We ran rev-vdW-DF2 on MoWTe₄ [P-6m2, hexagonal] and found that its lattice parameter a is 3.535 angstrom, its cell length c is 14.09 angstrom, its mass per unit volume is 8.606 g/cc, its mean distance to the closest neighbouring atom is 2.734 angstrom, its shortest Mo nearest-neighbour distance is 2.731 angstrom and its maximum distance from Mo to its first-shell neighbors is 2.731 angstrom.
We ran DFT (PBEsol) on defect chalcopyrite zinc indium selenide (-1% biaxial strain in the (001) plane) (remark: without LO-TO splitting) and found that its highest phonon wavenumber at q = 0 (without LO–TO splitting) is 220 1/cm.
When Pb7SnS4Se4 [Cmmm] (-1% biaxial strain in the (100) plane) is calculated with DFT (PBEsol), the V/N is 26 A^3/atom.
We ran PET-OMat-S (machine-learned potential) on thallium arsenic selenide [R3m, rhombohedral] and found that its V/N is 31 A^3/atom. In experiments on it, the volume is 28.50 Å³/atom (diffraction).
When Hf3TiN4 [R-3m] (+2.4% biaxial strain in the (10-10) plane) is calculated with DFT-LDA, the N(E) within ~0.2 eV of E_F is 0.344 states/eV per atom.
We ran DFT (PBEsol) on Pt₃La₃Sb₄ [I-43d, cubic] and found that its V/N is 24 A^3/atom.
We ran PET-OMat-S (machine-learned potential) on HgSr₂P₂ [Ibam, orthorhombic] and found that its ΔH_f is -0.7 eV/atom.
When potassium germanium fluoride [P-3m1, trigonal] (-0.5% uniaxial strain along [0001]) is calculated with r2SCAN meta-GGA, the theoretical band gap E_g is 7.0 eV.
We ran r2SCAN+rVV10 on a two-dimensional structure of HfSSe (remark: doubtful: it includes the strain energy of another functional's geometry) and found that its ΔH_f is -1.6 eV/atom.
When AlIn₂Sc₂N₅ [Cm, monoclinic] is calculated with DFT (PBE), the V/N is 12 A^3/atom.
When GeWO₅ [I4mm, tetragonal] is calculated with r2SCAN meta-GGA, the ΔH_f is -1.9 eV/atom.
We ran DFT (PBE) on a two-dimensional structure of Mo₂W₂S₅Se₃ and found that its ΔH_f is -0.8 eV/atom.